First-principles data

CaCuBi (Pnma, No. 62) was studied in HSE, where its calculated energy band gap equals 0.00 eV.
Within TPSS, Cu3Au-type TiPt3 (ε_[001] = +1%, uniaxial) is found to have a calculated energy band gap of 0.00 eV.
lead sulfide (PbS) (Cmcm, No. 63) (under 8 GPa) was studied in HSE, where its calculated energy band gap equals 1.32 eV. In experiments on PbS (Fm-3m) at ambient pressure, the band gap is 0.41 eV (bulk).
Within GW (G₀W₀@PBEsol), C6H2B2Cl2Te4 (P-1, No. 2) (under 2 GPa) is found to have a calculated energy band gap of 2.77 eV.
RhPtCuAl3 (Pmm2) was studied in LAK, where its calculated energy band gap equals 0.00 eV.
TiSnS4 (I-4, No. 82) was studied in GW (G₀W₀@PBE), where its calculated energy band gap equals 2.20 eV.
Within HSE, Ba2CuO2F2 (I4/mmm, No. 139) (under 2 GPa) is found to have a calculated energy band gap of 0.00 eV.
Within GW (G₀W₀@PBEsol), ScGe2BiTe5 (P3m1) (-2% biaxial strain in the (0001) plane) is found to have a calculated energy band gap of 0.73 eV.
BClBrI (P2_1/m, No. 11) (biaxial ε∥ = +1%, (010) plane) was studied in GW (G₀W₀@HSE06), where its calculated energy band gap equals 6.66 eV.
Within HSE, Hf7Ni6 (R-3m, No. 166) (lattice fixed to that of Ti7Ni6) is found to have a calculated energy band gap of 0.00 eV.
Within GW (G₀W₀@HSE06), Li2CdTe2 (P2_1/m, No. 11) (under 1.5 GPa) is found to have a calculated energy band gap of 2.03 eV.
Ga2SSeTe (Cm, No. 8) was studied in DD-RSH-CAM, where its calculated energy band gap equals 1.67 eV.
CrNb2CN2 (P-3m1) was studied in LDA, where its calculated energy band gap equals 0.00 eV.
Within HISS, LaCu4Sn2 (I4/mcm, No. 140) is found to have a calculated energy band gap of 0.00 eV.
CaAgBi (P-6m2, No. 187) was studied in LDA, where its calculated energy band gap equals 0.00 eV.
AuZn2Sn (P4/mmm, No. 123) (lattice fixed to that of AuZn2Ag) was studied in HSE, where its calculated energy band gap equals 0.00 eV.
Within MN15, BaSrAg2O8 (P1, No. 1) (lattice fixed to that of BaSrCu2O8) is found to have a calculated energy band gap of 4.25 eV.
WMoAs2Br2 (P3m1, No. 156) (biaxial ε∥ = -1%, (0001) plane) was studied in evGW0@PBEsol, where its calculated energy band gap equals 0.91 eV.
Within HSE06+D3(BJ), coronene (C24H12) (under 2 GPa) is found to have a calculated energy band gap of 2.82 eV. Measurements on C24H12 (P21/c) find an optical gap of 2.8 eV (film, 100 nm, electron energy-loss spectroscopy).
Within HSEsol, Hf2SSeTe2 (Pmm2, No. 25) is found to have a calculated energy band gap of 0.00 eV.
TiZrPtS6 (P3m1, No. 156) was studied in N12, where its calculated energy band gap equals 0.15 eV.
Nb4GaC3 (P6_3/mmc, No. 194) was studied in r2SCAN+rVV10, where its calculated energy band gap equals 0.00 eV.
ScInGaAlAs4 (Pm, No. 6) (under 1 GPa) was studied in r²SCAN, where its calculated energy band gap equals 1.04 eV.
NbAu2 (Fd-3m, No. 227) was studied in GGA-PBEsol, where its calculated energy band gap equals 0.00 eV.
Cr2MoS2Se4 (P3m1, No. 156) was studied in r2SCAN+rVV10, where its calculated energy band gap equals 0.63 eV.
Within r²SCAN, Sc5In4Ge (P4/mmm, No. 123) (biaxial ε∥ = +1.5%, (110) plane) is found to have a calculated energy band gap of 0.00 eV.
Within r2SCAN+rVV10, Zr6AlSnC2 (Fm-3m) (on the lattice of Ti6AlSnC2) is found to have a calculated energy band gap of 0.00 eV.
Within HSE12, K4Ta3NbO12 (Im-3m, No. 229) (biaxial ε∥ = -1%, (111) plane) is found to have a calculated energy band gap of 3.75 eV.
copper gallium telluride (CuGaTe2) (Pm, No. 6) (biaxial ε∥ = -0.8%, (001) plane) was studied in LDA, where its calculated energy band gap equals 0.00 eV. Experimentally, unstrained CuGaTe2 (I-42d) has a band gap of 1.24 eV (at about 300 K).
Ir2PtAl3 (P4/mmm, No. 123) was studied in HSE, where its calculated energy band gap equals 0.00 eV.
vanadium disulfide (VS2) (P6_3/mmc, No. 194) was studied in HSE06+D3(BJ), where its calculated energy band gap equals 0.00 eV.
Within WC, Y2BiC2 (I4/mmm) (on the lattice of Y2BiO2) is found to have a calculated energy band gap of 0.00 eV.